{"formula": "Ta2AlC MAX phase", "sg": "P63/mmc", "case": "-1.2% biaxial strain in the (10-10) plane", "experiment": "unstrained Ta2AlC (MAX phase, P63/mmc): a = 3.07, c = 13.8 Å; unstrained Ta2AlC (P63/mmc): density = 11.46 g/cm³", "xc": "r²SCAN", "c lattice constant [angstrom]": 13.76, "ρ [g/cc]": 11.85, "average nearest-neighbour interatomic distance [angstrom]": 2.329, "d_min(Ta–first shell) [angstrom]": 2.166, "longest Ta–X distance (X = first-shell neighbor) [angstrom]": 2.179, "out-of-plane strain normal to (10-10) [%]": 0.911}
{"formula": "AgMg2AlTe4", "sg": "I-42m", "case": "at 1.5 GPa", "xc": "HSE", "remark": "doubtful: two programs disagree under PBEsol", "c lattice constant [angstrom]": 12.33}
{"formula": "Zn3S2Se", "sg": "#119", "case": "biaxially strained by -0.5% in the (100) plane", "xc": "r²SCAN", "c lattice constant [angstrom]": 16.36, "ρ [g/cc]": 4.593, "average nearest-neighbour interatomic distance [angstrom]": 2.353, "d_min(Se–first shell) [angstrom]": 2.424, "longest Se–X distance (X = first-shell neighbor) [angstrom]": 2.426, "out-of-plane strain normal to (100) [%]": 0.379}
{"formula": "hafnium tungstate", "sg": "#164", "xc": "HSE06+D3", "remark": "doubtful: two programs disagree under rVV10", "c lattice constant [angstrom]": 6.191}
{"formula": "GaInPAs", "sg": "#156", "case": "biaxially strained by -0.8% in the (10-10) plane", "xc": "r²SCAN", "c lattice constant [angstrom]": 20.07, "ρ [g/cc]": 5.023, "average nearest-neighbour interatomic distance [angstrom]": 2.459, "d_min(P–first shell) [angstrom]": 2.358, "longest P–X distance (X = first-shell neighbor) [angstrom]": 2.552, "out-of-plane strain normal to (10-10) [%]": 0.524}
{"formula": "GaRhLa2", "sg": "#38", "xc": "GGA-PBEsol", "remark": "doubtful", "c lattice constant [angstrom]": 10.93}
{"formula": "Hf3Ge3N8", "sg": "#166", "case": "biaxially strained by +1.5% in the (11-20) plane", "xc": "r²SCAN", "c lattice constant [angstrom]": 15.57, "ρ [g/cc]": 8.641, "average nearest-neighbour interatomic distance [angstrom]": 2.039, "d_min(Hf–first shell) [angstrom]": 2.017, "longest Hf–X distance (X = first-shell neighbor) [angstrom]": 2.194, "out-of-plane strain normal to (11-20) [%]": -1.150}
{"formula": "Nb4N5", "sg": "I4/m", "case": "+0.75% uniaxial strain along [100]", "experiment": "unstrained Nb4N5 (I4/m): a = 6.853, c = 4.27 Å (powder)", "xc": "r²SCAN", "c lattice constant [angstrom]": 4.272, "ρ [g/cc]": 7.204, "average nearest-neighbour interatomic distance [angstrom]": 2.110, "d_min(N–first shell) [angstrom]": 2.079, "longest N–X distance (X = first-shell neighbor) [angstrom]": 2.231, "mean ε_trans [%]": -0.137}
{"formula": "GaCd2CuSe4", "sg": "#82", "case": "biaxially strained by -2.4% in the (110) plane", "xc": "HSE", "c lattice constant [angstrom]": 11.38, "ρ [g/cc]": 5.669, "average nearest-neighbour interatomic distance [angstrom]": 2.467, "d_min(Ga–first shell) [angstrom]": 2.406, "longest Ga–X distance (X = first-shell neighbor) [angstrom]": 2.421, "out-of-plane strain normal to (110) [%]": 2.139}
{"formula": "Bi3S3O2", "sg": "#139", "case": "ε_[100] = +3%, uniaxial", "experiment": "unstrained Bi3S3O2 (I4/mmm): a = 3.967, c = 41.285 Å (diffraction)", "xc": "r²SCAN+D3(BJ)", "c lattice constant [angstrom]": 42.17, "ρ [g/cc]": 7.573, "average nearest-neighbour interatomic distance [angstrom]": 2.395, "d_min(O–first shell) [angstrom]": 2.318, "longest O–X distance (X = first-shell neighbor) [angstrom]": 2.370, "mean ε_trans [%]": -1.024}
{"formula": "ZnNi2Sc3", "sg": "#123", "case": "biaxially strained by +1.2% in the (100) plane", "xc": "GGA-PBEsol", "c lattice constant [angstrom]": 9.678, "ρ [g/cc]": 5.383, "average nearest-neighbour interatomic distance [angstrom]": 2.738, "d_min(Zn–first shell) [angstrom]": 2.868, "longest Zn–X distance (X = first-shell neighbor) [angstrom]": 3.280, "out-of-plane strain normal to (100) [%]": -1.127}
{"formula": "Pb3Sn3S4Se2", "sg": "P3m1", "case": "-1% uniaxial strain along [0001]", "xc": "r²SCAN", "c lattice constant [angstrom]": 20.71, "ρ [g/cc]": 6.609, "average nearest-neighbour interatomic distance [angstrom]": 2.924, "d_min(Pb–first shell) [angstrom]": 2.923, "longest Pb–X distance (X = first-shell neighbor) [angstrom]": 3.055, "mean ε_trans [%]": 0.004}
{"formula": "Cr6S", "sg": "P-31m", "xc": "r²SCAN", "remark": "doubtful", "c lattice constant [angstrom]": 4.577}
{"formula": "C11b AlCr2", "sg": "#139", "case": "ε_[100] = +1%, uniaxial", "experiment": "unstrained AlCr2 (tetragonal, I4/mmm): a = 3.004, c = 8.648 Å; unstrained AlCr2 (I4/mmm): density = 5.633 g/cm³ (X-ray)", "xc": "r²SCAN", "c lattice constant [angstrom]": 8.609, "ρ [g/cc]": 5.843, "average nearest-neighbour interatomic distance [angstrom]": 2.448, "d_min(Cr–first shell) [angstrom]": 2.362, "longest Cr–X distance (X = first-shell neighbor) [angstrom]": 2.362, "mean ε_trans [%]": -0.270}
{"formula": "Ga3B4P7", "sg": "I-4m2", "case": "-3% biaxial strain in the (100) plane", "xc": "r²SCAN", "c lattice constant [angstrom]": 34.43, "ρ [g/cc]": 3.877, "average nearest-neighbour interatomic distance [angstrom]": 2.050, "d_min(B–first shell) [angstrom]": 1.984, "longest B–X distance (X = first-shell neighbor) [angstrom]": 2.041, "out-of-plane strain normal to (100) [%]": 1.425}
{"formula": "ZnSnS2", "sg": "#160", "case": "biaxially strained by +0.75% in the (0001) plane", "xc": "r²SCAN+rVV10", "remark": "doubtful: two programs disagree under rev-vdW-DF2", "c lattice constant [angstrom]": 23.13}
{"formula": "cristobalite-type germanium dioxide", "sg": "#92", "case": "ε_[100] = +2.25%, uniaxial", "experiment": "unstrained GeO2 (rutile, P42/mnm): density = 6.2777 g/cm³ (298 K, X-ray density); unstrained GeO2 (α-cristobalite type, P41212): a = 4.99, c = 7.06 Å", "xc": "r²SCAN", "c lattice constant [angstrom]": 7.078, "ρ [g/cc]": 3.869, "average nearest-neighbour interatomic distance [angstrom]": 1.744, "d_min(O–first shell) [angstrom]": 1.743, "longest O–X distance (X = first-shell neighbor) [angstrom]": 1.746, "mean ε_trans [%]": -0.262}
{"formula": "Cu3NaSe2", "sg": "#164", "xc": "r²SCAN", "remark": "doubtful: two programs disagree under PBEsol", "c lattice constant [angstrom]": 6.116}
{"formula": "alpha-magnesium", "case": "ε_[11-20] = -1.2%, uniaxial", "experiment": "unstrained Mg (HCP, P63/mmc): density = 1.74 g/cm³ (298 K); unstrained Mg (cph, P63/mmc): a = 3.21, c = 5.21 Å", "xc": "r²SCAN", "c lattice constant [angstrom]": 5.127, "ρ [g/cc]": 1.801, "average nearest-neighbour interatomic distance [angstrom]": 3.150, "d_min(Mg–first shell) [angstrom]": 3.150, "longest Mg–X distance (X = first-shell neighbor) [angstrom]": 3.190, "mean ε_trans [%]": 0.298}
{"formula": "RbMoSeO6", "sg": "P312", "case": "+2% uniaxial strain along [11-20]", "xc": "r²SCAN", "c lattice constant [angstrom]": 6.227, "ρ [g/cc]": 4.136, "average nearest-neighbour interatomic distance [angstrom]": 1.986, "d_min(Se–first shell) [angstrom]": 1.845, "longest Se–X distance (X = first-shell neighbor) [angstrom]": 1.889, "mean ε_trans [%]": -0.719}
{"formula": "AuLiH2", "sg": "#166", "case": "ε_[11-20] = -2%, uniaxial", "xc": "HSE", "c lattice constant [angstrom]": 14.39, "ρ [g/cc]": 7.991, "average nearest-neighbour interatomic distance [angstrom]": 1.733, "d_min(H–first shell) [angstrom]": 1.647, "longest H–X distance (X = first-shell neighbor) [angstrom]": 1.647, "mean ε_trans [%]": 0.455}
{"formula": "Cs2Sr2PBi", "sg": "#99", "case": "biaxially strained by +1.5% in the (100) plane", "xc": "r²SCAN", "c lattice constant [angstrom]": 8.785, "ρ [g/cc]": 4.127, "average nearest-neighbour interatomic distance [angstrom]": 3.397, "d_min(Cs–first shell) [angstrom]": 3.790, "longest Cs–X distance (X = first-shell neighbor) [angstrom]": 4.862, "out-of-plane strain normal to (100) [%]": -0.668}
{"formula": "magnesium cyanamide", "sg": "#166", "case": "ε_[11-20] = -0.8%, uniaxial", "experiment": "unstrained MgCN2 (R-3m): a = 3.273, c = 14.128 Å (powder X-ray diffraction)", "xc": "HSE", "c lattice constant [angstrom]": 14.12, "ρ [g/cc]": 2.465, "average nearest-neighbour interatomic distance [angstrom]": 1.464, "d_min(N–first shell) [angstrom]": 1.221, "longest N–X distance (X = first-shell neighbor) [angstrom]": 1.221, "mean ε_trans [%]": 0.160}
{"formula": "HGaO2", "sg": "#160", "xc": "r²SCAN", "remark": "doubtful: two programs disagree under PBEsol", "c lattice constant [angstrom]": 13.61}